compound & symmetry & system & method & remark & result & experiment \\
\hline
P$_{2}$Se$_{3}$ & C2/m, #12 & - & rev-vdW-DF2 & - & volume per atom 22.2 Å3/atom & - \\
Ga8P2As5Sb & Pm & Si substituting for Ga (site 5 of 8), 1 in 16 & PET-MAD-S 1.6 (machine-learned potential) & - & substitution energy E$_{sub}$ 0.86 eV & - \\
Sn2TiO4 & P42/mbc & - & GGA-PBEsol & - & lattice parameter along the a axis 8.472 Å; length of lattice vector c 5.910 Å & a = 8.492, c = 5.923 Å (X-ray diffraction) \\
ordered Rb$_{0.5}$Na$_{2.5}$As(010) surface & Immm, #71 & 13.4 Å film & sX-LDA & - & ionization potential (IP) 2.82 eV & - \\
Li$_{2}$CoSnS$_{4}$ & Pc, #7 & Ni-for-Li substitution (site 2 of 2), 1 in 8 & N12 & - & total spin magnetic moment of the cell 13 Bohr magnetons; highest spin magnetic moment among all atomic sites 2.177 Bohr magnetons & - \\
ScPdGa & P-6m2, #187 & neutral Sc-on-Ga antisite, 36-atom cell, from the pure elements & GGA-PBEsol & doubtful & formation energy 1.21 eV & - \\
CuCdAlS3 & Cm & neutral Al vacancy, 36-atom cell, from the pure elements & optB88-vdW & doubtful: it includes the strain energy of another functional's geometry & formation energy 4.27 eV & - \\
PbCdSe$_{2}$(10-10) surface & P6$_{3}$mc, #186 & 7.3 Å film & rSCAN & - & ionization potential (IP) 5.57 eV & - \\
NiPtSi$_{2}$ & Pmn2$_{1}$, #31 & - & r²SCAN & - & density of states N(E) averaged over approximately E$_{F}$ ± 0.4 eV 0.269 states/eV per atom; Hill shear modulus 83.50 GPa; VRH Young's modulus 217.4 GPa; enthalpy of mixing ΔH$_{mix}$ from the Pnma end members NiSi and PtSi 13.83 meV atom⁻¹; Voigt-Reuss-Hill Poisson ratio ν$_{VRH}$ 0.302; longitudinal acoustic velocity (polycrystalline average) 5.572 km/s & - \\
HfCuGe$_{2}$(101) surface & P4/nmm, #129 & 3.5 Å film & MS-B86bl & - & density of states N(E) averaged over approximately E$_{F}$ ± 0.2 eV 0.553 states/eV per atom & - \\
Ru$_{2}$IrO$_{6}$ & - & film with its surfaces parallel to the (0001) planes, about 8 Å thick ({111} on the underlying cubic axes), with Se for the outermost O & HSE & doubtful: the cells may be in different spin or electronic states, so their differences needn't come from the stated change & density of states N(E) averaged over approximately E$_{F}$ ± 0.2 eV 0.189 states/eV per atom; spin polarisation in the vicinity of the Fermi level -99.45 % & - \\
Ti$_{3}$Bi & I4/mcm, #140 & - & GGA-PBEsol & - & formation energy -0.15 eV per atom & - \\